- VZrS2Se2 (P-3m1): rev-vdW-DF2 largest local magnetic moment (spin contribution) 1.093 μ_B
- EuHCl (P4/nmm), -1% uniaxial deformation along [110]: DFT-HSE06 largest local magnetic moment (spin contribution) 6.812 μ_B
- Li4FeN2 (Immm): HISS (remark: doubtful: this method may have relaxed the cell to another structure than the given one) largest local magnetic moment (spin contribution) 2.326 μ_B
- Cs2NpCl6 (Fm-3m): DFT (LDA) largest local magnetic moment (spin contribution) 2.984 μ_B
- hexagonal CsVCl3 (P63/mmc): SCAN largest local magnetic moment (spin contribution) 2.645 μ_B [experimental value: ordered moment 1.97 μB (CsNiCl3 type, for V)]
- SrCu3Ge4O12 (Im-3): DFT-PBEsol largest local magnetic moment (spin contribution) 0.607 μ_B
- LaFeO3 (R-3c), spins up-down-up-down: DFT-PBEsol (remark: doubtful) largest local magnetic moment (spin contribution) 1.975 μ_B, relative energy ΔE (FM start = 0) 375.9 meV per Fe atom [experimental value: LaFeO3 (Pnma): ordered moment 4.4 μB (for Fe, 110 K, neutron powder diffraction)]
- perovskite KNiF3 (Pm-3m), ε_biax = -1.5% in the (001) plane: DFT-r2SCAN largest local magnetic moment (spin contribution) 1.695 μ_B, strain energy per atom 4.298 meV/atom, average in-plane stress (tensile positive) -3.250 GPa [experimental value: unstrained KNiF3 (perovskite, Pm-3m): ordered moment 2.2 μB (for Ni)]
- KTlMnSnI6 (R3), on the lattice of TlAgMnSnI6: RS-DDH largest local magnetic moment (spin contribution) 4.500 μ_B
- CrAlF6 (Fm-3m), cell parameters taken from MoAlF6: DFT-HSE06 largest local magnetic moment (spin contribution) 2.869 μ_B
- TaNbVO6 (Cm), parallel spins: SOGGA largest local magnetic moment (spin contribution) 2.421 μ_B
- Cs4CrSe4 (I-42m), cell parameters taken from Cs4CrTe4: DFT-PBEsol largest local magnetic moment (spin contribution) 2.015 μ_B, magnetocrystalline anisotropy energy (positive for an easy axis) 0.005 meV/atom, uniaxial magnetocrystalline anisotropy constant Ku (positive for easy axis) 0.018 MJ/m³, element-resolved orbital moment for the most magnetic element -0.032 μ_B
- Gd2Ti2O7 (C2/m): DFT-HSE06 largest local magnetic moment (spin contribution) 6.841 μ_B [experimental value: Gd2Ti2O7 (pyrochlore, Fd-3m): ordered moment 1.9 μB (for Gd, 0.25 K, less ordered Gd sublattice (1/4 of sites), 4-k model, neutron diffraction)]
- CaCoS2O8 (C2/m), magnetic ordering: 120° spiral: DFT (LDA) largest local magnetic moment (spin contribution) 2.497 μ_B, ΔE with respect to the parallel-spin start 15.77 meV per Co atom
- FeSbO4 (I41md), ε_biax = -1.2% in the (001) plane: r²SCAN+rVV10 (remark: doubtful: the result may have an error that comes from the set-up or the analysis) largest local magnetic moment (spin contribution) 4.000 μ_B
- FeTaNbO6 (Cm), parallel spins: PBEsol+U largest local magnetic moment (spin contribution) 3.340 μ_B
- Rb2VF4 (I4/mmm), parallel spins: DFT-PBEsol largest local magnetic moment (spin contribution) 2.644 μ_B
- Cs2IrBr5 (P4/mmm): DFT-PBEsol (remark: doubtful) largest local magnetic moment (spin contribution) 0.001 μ_B
- TaCoSi (F-43m), cell parameters taken from WCoSi: DFT-r2SCAN largest local magnetic moment (spin contribution) 0.000 μ_B
- Mn4SnSb3 (P-6m2), spins up-up-down: DFT (LDA) largest local magnetic moment (spin contribution) 2.278 μ_B
- NiAg2Cu4 (R3m): optPBE-vdW (remark: doubtful) largest local magnetic moment (spin contribution) 0.000 μ_B
- rock-salt NiO, ferromagnetic order: HSEsol largest local magnetic moment (spin contribution) 1.708 μ_B [experimental value: NiO (rocksalt (cubic), antiferromagnetic, Fm-3m): ordered moment 1.77 μB (for Ni)]
- Ti5Co4Al (P4/mmm), -1% biaxial strain in the (110) plane: DFT-r2SCAN largest local magnetic moment (spin contribution) 1.251 μ_B
- MnSnS4 (P2/m), opposite spins on successive (010) layers: rev-vdW-DF2 largest local magnetic moment (spin contribution) 2.735 μ_B, E − EFM (FM-initialized reference) 63.21 meV per Mn atom